Calculated properties

GAM run on O8 Sb1 Ti3 Zn2 (R-3m, rhombohedral), +2% biaxial strain parallel to (10-10), zero out-of-plane strain finished: electronic density of states near the Fermi level (within about 0.4 eV) = 0.413 states/eV per atom
SevenNet-l3i5 (machine-learned potential) run on Co5 Cu2 Pd1 (R3m, rhombohedral) (remark: without LO-TO splitting) finished: highest optical phonon frequency at Γ = 302 cm^-1
GGA-PBEsol run on Si1 Sn1 (P3m1, trigonal), under biaxial strain of -2.25% in the (0001) plane finished: computed smallest direct gap = 0.631 eV
PET-OMat-S (machine-learned potential) run on Ni1 Pd2 Ta1 (I4/mmm, tetragonal) finished: E_f = -0.4 eV atom⁻¹
HSE run on vanadium (V) (Pm-3n, cubic) finished: computed band-gap energy = 0.0 eV; vs experiment: V (Im-3m): band gap 0 eV (a metal, no gap)
r²SCAN+rVV10 run on Hf2 N4 V1 Zr1 (Pmmm, orthorhombic), in the unit cell of Hf2ZrTiN4 finished: net spin moment = 0.3 Bohr magnetons per atom
EAM (force field) run on Al3 Cu2 (P-3m1, trigonal) finished: atomic volume = 14 A^3/atom
GGA-PBEsol run on Ba1 Cr2 O5 (Pmmn, orthorhombic), +1.5% [001] uniaxial strain finished: net spin moment = 0.0 Bohr magnetons per atom